Q: What does DFT (PBEsol) give for Si2CGe (#115) (remark: without LO-TO splitting)?
A: The highest phonon wavenumber at q = 0 (without LO–TO splitting) is 622 1/cm.

Q: What does DFT-LDA give for hexagonal Ta5Si3 (P63/mcm) (remark: doubtful: it includes the strain energy of another functional's geometry)?
A: The ΔE_f is -0.5 eV atom⁻¹.
Experiment gives Ta5Si3 (tetragonal, I4/mcm) a formation enthalpy of -334.7 kJ/mol (298 K).

Q: What does DFT (PBEsol) give for Nb5MoN6 (niobium molybdenum nitride) (#187) (+0.8% (0001) biaxial strain)?
A: The unit-cell parameter a is 2.949 Å, the lattice constant c is 16.99 Å, the mass per unit volume is 8.367 g/cm^3, the ⟨d_NN⟩ is 2.209 Å, the shortest center-to-vertex distance in the N coordination polyhedron is 2.184 Å and the longest N bond length in the first coordination shell is 2.225 Å.

Q: What does DFT (PBE) give for ZnMnTe2 (zinc manganese telluride) (#47) (remark: doubtful: it includes the strain energy of another functional's geometry)?
A: The ΔE_f is -0.1 eV atom⁻¹.

Task: estimate the HSE06 hybrid DFT result for ZnTlGaO4 (zinc thallium gallium oxide) (#160) (under 4.5 GPa pressure).
Answer: calculated minimum direct band gap 2.044 eV

Q: What does DFT (PBE) give for palladium(II) selenide (PdSe) (#84)?
A: The density of electronic states g(E) within roughly 0.4 eV on either side of the Fermi level is 0.251 states/eV per atom.

Q: What does r2SCAN meta-GGA give for InAl5P6 (indium aluminum phosphide) (#8) (in the unit cell of InGa5P6)?
A: The ⟨d_NN⟩ is 2.371 Å and the mean distance d_avg of the 4 nearest atoms from the Al site is 2.374 Å.

Q: What does DFT (PBE) give for B3PAsSb (#156)?
A: The hole conductivity effective mass (directional harmonic mean) is 0.255 m₀.

Q: What does DFT (PBE) give for ordered Ge0.75Si0.25 (#166)?
A: The volume per atom is 23 Å³ per atom.

Q: What does PET-OMat-S (machine-learned potential) give for TaNb5N6 (Pmm2) (remark: without LO-TO splitting)?
A: The highest phonon wavenumber at q = 0 (without LO–TO splitting) is 648 1/cm.

Task: estimate the DFT (PBE) result for scandium niobate (ScNbO4) (#115) (under 6 GPa pressure).
Answer: hole conductivity effective mass (directional harmonic mean) 1.283 m₀

Q: What does DFT (PBEsol) give for InCu7O4 (indium copper oxide) (#12) (+2.25% (001) biaxial strain) (remark: without LO-TO splitting)?
A: The highest phonon wavenumber at q = 0 (without LO–TO splitting) is 646 1/cm.

Task: estimate the rev-vdW-DF2 result for chromium disulfide (CrS2) (#164) (+1.6% equibiaxial strain in (0001), other strain components zero).
Answer: ⟨d_NN⟩ 2.352 Å, shortest center-to-vertex distance in the S coordination polyhedron 2.352 Å and longest S bond length in the first coordination shell 2.352 Å

Q: What does DFT (PBEsol) give for Sr2HgB2O6 (#166) (remark: doubtful: it includes the strain energy of another functional's geometry)?
A: The ΔE_f is -2.3 eV atom⁻¹.

Q: What does DFT (PBEsol) give for Sc2TaVAl2As2 (#6)?
A: The shortest center-to-vertex distance in the V coordination polyhedron is 2.615 Å and the longest V bond length in the first coordination shell is 2.895 Å.

Task: estimate the DFT-LDA result for wurtzite boron phosphide (#186) (-0.5% (0001) biaxial strain).
Answer: calculated band gap 0.8 eV
When unstrained BP (F-43m) is measured, the band gap is 2.1 eV.

Task: estimate the GFN1-xTB (tight binding) result for Ge2Si (#119) (remark: without LO-TO splitting).
Answer: highest phonon wavenumber at q = 0 (without LO–TO splitting) 325 1/cm

Task: estimate the rev-vdW-DF2 result for TaWTe4 (tantalum tungsten telluride) (#187) (-3% equibiaxial strain in (0001), other strain components zero) (remark: doubtful).
Answer: strain-induced change in total energy 24.21 meV per atom

Task: estimate the PET-MAD-S 1.6 (machine-learned potential) result for Cs4SeS4 (P-43m) (+1.5% biaxial strain in the (111) plane).
Answer: volume per atom 38 Å³ per atom

Task: estimate the DFT (PBEsol) result for Cs2Pb2Br5I (Cmmm).
Answer: hole conductivity effective mass (directional harmonic mean) 0.148 m₀

Q: What does DFT (PBE) give for layered perovskite distrontium ruthenate?
A: The density of electronic states g(E) within roughly 0.2 eV on either side of the Fermi level is 0.486 states/eV per atom, the spin polarisation near the Fermi level is 10.84 % and the highest spin moment of any atom is 0.255 μ_B.

Task: estimate the PET-OMat-S (machine-learned potential) result for NbWSi4 (niobium tungsten silicide) (#12).
Answer: volume per atom 14 Å³ per atom

Q: What does DFT (PBE) give for Sn2GeSiO8 (Cmm2) (+3% biaxial strain in the (010) plane) (remark: without LO-TO splitting)?
A: The highest phonon wavenumber at q = 0 (without LO–TO splitting) is 763 1/cm.

Q: What does DFT (PBE) give for ordered PbHgS1.5Se0.5 (#160)?
A: The volume per atom is 32 Å³ per atom.